Simulation summary

Sb2AsPO10 (space group C2), -0.75% uniaxial strain along [001]; revPBE+D3(BJ); computed band gap 2.10 eV
monoclinic sodium hydroxide, -1% biaxial strain in the (001) plane; hybrid DFT (HSE06); computed band gap 4.89 eV
Ti3GeO8 (space group Cm); DFT-PBEsol; computed band gap 2.40 eV
VMoS5 (space group I4mm); DFT-PBE; computed band gap 0.00 eV
FePt2Mn (space group Pmmm), -3% uniaxial strain along [010]; LAK; computed band gap 0.00 eV
PbO (lead(II) oxide), atomically thin sheet, on the lattice of SnO; HSE03; computed band gap 3.84 eV
h-BN (space group P63/mmc); revPBE; computed band gap 3.58 eV [observed: band gap = 6.4 eV (hexagonal, approximate)]
Mg3CdZn2Te6 (space group P3m1); HSE06@PBE; computed band gap 1.96 eV
WSTe (space group R3m); GW (G₀W₀@PBE); computed band gap 0.78 eV
W3ZrS8 (space group P-6m2); PBE+D3(BJ); computed band gap 0.00 eV
PbSnO3 (lead metastannate) (space group P4mm); r2SCANh; computed band gap 2.50 eV [observed: PbSnO3 (Fd-3m): band gap = 2.8 eV (powder, UV-vis diffuse reflectance)]
Ti2VWMn4 (space group R-3m); DFT (r2SCAN) (remark: doubtful); computed band gap 0.00 eV
GaAlSb2 (space group P-4m2), at 4 GPa; DFT-PBEsol; computed band gap 0.47 eV
Ge6Sn2Se7Te (space group Pm); hybrid DFT (HSE06) (remark: doubtful: the gap is so narrow that the bands may be crossed or inverted); computed band gap 0.14 eV
Hf5Al2C3 (space group R-3m), on the lattice of Ti5Al2C3; optB88-vdW; computed band gap 0.00 eV
NaLiNb2O6 (space group R3), +1.5% biaxial strain in the (0001) plane, other dimensions held; DFT-PBE; computed band gap 3.20 eV
InGaNSb (space group Pmc21), +2% uniaxial strain along [001]; DFT (r2SCAN); computed band gap 0.00 eV
TiO2 (titanium dioxide) (space group P3121), -2% biaxial strain in the (0001) plane; GFN1-xTB (tight binding) (remark: doubtful); computed band gap 3.11 eV [observed: unstrained TiO2 (anatase, I41/amd): band gap = 3.2 eV]
Fe2PtCo (space group Cmmm); DFT (r2SCAN); computed band gap 0.00 eV
CrF3 (chromium(III) fluoride) (space group R-3c), +3.6% biaxial strain in the (0001) plane, other dimensions held; DFT-PBEsol; computed band gap 0.78 eV
TiSiC2 (space group R3m); rVV10; computed band gap 1.30 eV
Al3AsSb2 (space group Imm2); HSEsol; computed band gap 1.70 eV
YPtGa3 (space group I-4m2); DFT-PBE; computed band gap 0.00 eV
TiNbB4 (space group P6/mmm); DFT-PBEsol; computed band gap 0.00 eV
CdBi2Sb2Te7 (space group P3m1), on the lattice of PbBi2Sb2Te7; HSE06@PBE; computed band gap 0.54 eV
PbMg3S4 (space group R3m), at 6 GPa; DFT-PBEsol; computed band gap 1.29 eV
LaTiNSe2 (space group I212121); DFT (r2SCAN); computed band gap 0.00 eV
Ga2AlSb3 (space group Pm), -1% uniaxial strain along [001]; HSE06@PBE; computed band gap 0.85 eV
Sc2AlN3 (space group I-4m2); GW (G₀W₀@PBE); computed band gap 3.17 eV
LiPSe2 (space group Cc); HSE06@PBE; computed band gap 1.46 eV
CoNi3SiGe3 (space group Pm), +6.75% shear strain between [100] and [010]; DFT-PBEsol; computed band gap 0.00 eV
LiNbO2 (lithium niobite) (space group P63/mmc), +1% biaxial strain in the (0001) plane, other dimensions held; HSE06@PBE; computed band gap 2.30 eV